As measured, Ag3Sn (Pmmn) has a volume of 18.49 Å³/atom (diffraction). Within DFT-PBE, Ag₃Sn (space group Pm3̄m) is found to have a volume per atom of 19.4 Å³/atom.

Ga₃P₂As (space group Cc) (-2% isotropic strain within the (001) plane) was studied in HSE06@PBE, where its theoretical bandgap energy equals 1.95 eV.

HgZnS2 (space group P3m1) was studied in DFT-PBE, where its electron band mass equals 0.06 mₑ.

Mn₂FeCo₃Ni₆ (space group Pmm2) (+1.6% isotropic strain within the (001) plane) was studied in DFT-PBE, where its magnetic moment per atom equals 1.43 μB per atom.

Ga₃AlP₂Sb₂ (space group Fmm2) was studied in PBE+D3(BJ) (remark: doubtful: it includes the strain energy of another functional's geometry), where its formation energy per atom equals -0.21 eV per atom.

Within PET-OMat-S (machine-learned potential), tetragonal BaTiO₃ (space group P4mm) (+2% (001) biaxial strain, out-of-plane dimension fixed) is found to have a wavenumber of the lowest-lying optical phonon at the Brillouin zone centre (negative if imaginary) of -238.0 cm-1.

Within HSE06@PBE, SnGeSi₂O₈ (space group P1) (-1.5% isotropic strain within the (001) plane) is found to have a theoretical bandgap energy of 5.06 eV.

Within PBEsol+D3, CdMg₃O₄ (space group Amm2) is found to have a theoretical bandgap energy of 1.69 eV.

Within GFN1-xTB (tight binding), Si₅GeN₈ (space group Pm) (+4.5% (001) biaxial strain, out-of-plane dimension fixed) is found to have an electron band mass of 0.98 mₑ.

Within PET-OMat-S (machine-learned potential), RuMn₃Te₈ (space group R3̄) is found to have a bulk modulus B0 of 96 GPa.

NiSbSe₄ (space group P2/m) was studied in PET-OMat-S (machine-learned potential) (remark: doubtful: it relaxed to a cell whose proportions differ from the given one's by over 8%), where its volume per atom equals 23.0 Å³/atom.

MgAl₂O₄ (space group Imma) (+2.4% isotropic strain within the (010) plane) was studied in r2SCAN+D4, where its E_strained − E_unstrained equals 15.04 meV/atom and its ⟨σ∥⟩ (tension positive) equals 10.57 GPa.

tetragonal PbTiO₃ (+1.2% isotropic strain within the (100) plane) was studied in GLLB-SC, where its theoretical minimum direct band gap equals 4.139 eV.

Within DFT-PBEsol, KMnH3 (space group Pm-3m) is found to have a Voigt–Reuss–Hill shear modulus of 35.24 GPa, a Hill-averaged Young's modulus of 84.38 GPa, a maximum phonon frequency at Γ (simulation cell) of 1200 cm-1, a maximum local spin moment of 4.004 μB, an isotropic Poisson ratio (VRH) of 0.197 and an isotropic aggregate VP of 5.823 km/s.

Within DFT-PBE, In₂GaAlO₆ (space group P6̄m2) (+2.25% uniaxial deformation along [0001], cell otherwise fixed) is found to have an E_strained − E_unstrained of 4.890 meV/atom and a longitudinal stress in uniaxial tension (+) or compression (−) of 5.785 GPa.

Within DFT-PBE, Ge₃Si₂C (space group I4̄m2) is found to have a wavenumber of the lowest-lying optical phonon at the Brillouin zone centre (negative if imaginary) of 93.71 cm-1.

In₂GeHfO₇ (space group Cm) was studied in DFT-PBE, where its crystal density equals 6.171 g/cm^3, its avg. NN distance rNN equals 1.904 Å, its lattice parameter a equals 6.746 Å, its unit-cell parameter b equals 9.023 Å, its c equals 5.348 Å and its lattice angle β of the conventional cell equals 101.5 deg.

Within PBE+rVV10L, Ta₃WC₄ (space group R3̄m) is found to have an electronic DOS in a window of about ±0.2 eV centered on the Fermi energy of 0.339 states/eV per atom.

Within CHGNet 0.3.0 (machine-learned potential), MgCAg3 (space group Pm-3m) is found to have a volume per atom of 16.3 Å³/atom.

As₅P₃O₁₂ (space group P1) was studied in SevenNet-0+D3(BJ) (machine-learned potential) (remark: doubtful: it relaxed to a cell whose proportions differ from the given one's by over 8%), where its formation energy per atom equals -1.37 eV per atom.

Within DFT-PBE, BaReO3 (space group P63/mmc) is found to have a crystal density of 7.992 g/cm^3, an avg. NN distance rNN of 2.197 Å, a lattice parameter a of 5.772 Å, a c of 5.351 Å and a ⟨dNN⟩ (Re site, 6-fold coordination) of 2.023 Å.

As measured, KMgF3 (Pm-3m) has a volume of 12.70 Å³/atom (diffraction). parascandolaite (KMgF₃) was studied in PET-MAD-S 1.6+D3(BJ) (machine-learned potential), where its volume per atom equals 12.4 Å³/atom.

Within revPBE+D3(BJ), LaAgZn (space group P6̄m2) (-1% strain applied along the [112̄0] axis) is found to have an electronic DOS in a window of about ±0.2 eV centered on the Fermi energy of 0.612 states/eV per atom, an E_strained − E_unstrained of 0.755 meV/atom and a longitudinal stress in uniaxial tension (+) or compression (−) of -0.911 GPa.

WCrN (space group P4/nmm) (+1% strain applied along the [110] axis) was studied in DFT-PBE, where its volume per atom equals 10.8 Å³/atom.